DFT results

ordered In₀.₈Al₀.₂As (I4̄)
functional: PBE0
calculated band gap: 1.43 eV

VAlO₄ (Cmcm)
functional: HSE12
calculated band gap: 5.26 eV

Pd₂LaBaSb₂ (P3̄m1)
functional: LDA
calculated band gap: 0.00 eV

wurtzite MgSe (P63mc), +2% biaxial strain in the (0001) plane, other dimensions held
functional: evGW0@PBEsol
calculated band gap: 4.09 eV
experimental value: unstrained MgSe (zinc blende, F-43m): band gap = 4.05 eV (300 K)

CuAg3In2 (P1)
functional: PBEsol
calculated band gap: 0.00 eV

ScInZr2N4 (Cmmm)
functional: LDA
calculated band gap: 0.00 eV

Au₆PdAg (I4/mmm)
functional: MS0
calculated band gap: 0.00 eV

Bi₂SSe₂ (C2/m)
functional: evGW0@r2SCAN
calculated band gap: 1.53 eV

BaHgZn2Ga (Imm2), at 2 GPa
functional: HISS+SOC
calculated band gap: 0.00 eV

Al₂GaPAs₂ (I4̄m2), +3.6% biaxial strain in the (001) plane
functional: HSE06
calculated band gap: 1.70 eV

NbBiO₄ (C2/c)
functional: PBEsol
calculated band gap: 2.52 eV
experimental value: NbBiO4 (phase not stated): band gap = 2.6 eV

SrGa2P2 (R-3m)
functional: r2SCAN50+SOC
remark: doubtful
calculated band gap: 2.37 eV

Mo₇V (P4/mmm)
functional: HSE06
calculated band gap: 0.00 eV

CuFeC₅N₆O (I4mm), -2.4% biaxial strain in the (001) plane
functional: PBEsol+U+SOC
calculated band gap: 2.23 eV

GaN₄ (P1̄)
functional: TM
calculated band gap: 0.00 eV

Fe₆BSi₂ (P6̄2m)
functional: HISS
calculated band gap: 0.00 eV

Ge₂Si (I4₁/amd)
functional: sX-LDA
calculated band gap: 0.68 eV

GaSc₆YN₈ (Cmmm)
functional: evGW0@r2SCAN
calculated band gap: 1.27 eV

TiCdK₂O₄ (I4̄)
functional: r2SCAN
calculated band gap: 3.53 eV

Al₂O₃ (P6₃/mmc), at 4 GPa
functional: HLE16
calculated band gap: 5.83 eV
experimental value: Al2O3 (phase not stated) at ambient pressure: band gap = 9.0 eV (bulk)

V₂S₅ (P2₁/m)
functional: r2SCAN+rVV10
calculated band gap: 0.00 eV

orthorhombic black P
functional: optPBE-vdW
remark: doubtful: so small a gap may close between the k-points
calculated band gap: 0.08 eV
experimental value: band gap = 0.35 eV (orthorhombic black phosphorus (A17))

LaFCl₂ (C2/c)
functional: SCAN0
calculated band gap: 7.75 eV

RbO₂Cl (Cmcm), +0.5% biaxial strain in the (001) plane
functional: r2SCAN
calculated band gap: 2.88 eV

Cd3Hg2Zn3S8 (P3m1), -2% biaxial strain in the (0001) plane
functional: HSE06
calculated band gap: 1.54 eV

ordered Zn₀.₄Cd₀.₆Te (I4̄m2)
functional: DD-r2SCANH+SOC
calculated band gap: 1.70 eV
experimental value: Zn0.4Cd0.6Te (alloy, F-43m): band gap = 1.84 eV (film, 4.5 K, exciton photoluminescence plus binding energy)

PdTiZr (P4/mmm)
functional: HSE06
calculated band gap: 0.00 eV

Mo₂VTa₃ (P4/mmm)
functional: HISS+SOC
calculated band gap: 0.00 eV

Cd2HgZn3S6 (P3m1)
functional: ωB97X
calculated band gap: 6.45 eV

Al₄NAs₂Sb (I4̄)
functional: PBEsol
calculated band gap: 0.00 eV

PbSn₄SeTe₄ (R3m)
functional: HSE06
calculated band gap: 0.50 eV

MgBa₂H₆ (P3̄m1)
functional: r2SCAN
calculated band gap: 3.42 eV